Calculated properties

Y2CuPO2 [P6_3/mmc, No. 194]; DFT (r2SCAN); shear modulus 69 GPa; Young's modulus 176 GPa
Ra2P2S6 [P2_1/c, No. 14]; r²SCAN+rVV10; magnetic moment 0.00 μB per atom
BeSiP2 [I-42d]; DFT (r2SCAN); density 2.46 g/cm³; energy above competing phases -153 meV/atom; cohesive energy 4.26 eV/atom
Ba4Zn2O(001) slab [P4/nmm, No. 129]; RPBE; adsorption energy of N by RPBE -0.09 eV
rock-salt LiBr(100) slab; r²SCAN+rVV10; ionization energy 6.91 eV
Fe2Co [I4/mmm, No. 139]; DFT (r2SCAN); volume 11.5 Å³ per atom
CaLuYO4 [Pnma, No. 62]; PBEsol ΔSCF, scaled to measurement; estimated energy of Ce³⁺'s lowest 4f-5d absorption 2.86 eV
Ta6WN7(10-10) slab [P-6, No. 174]; DFT (r2SCAN); surface energy 2.90 J/m²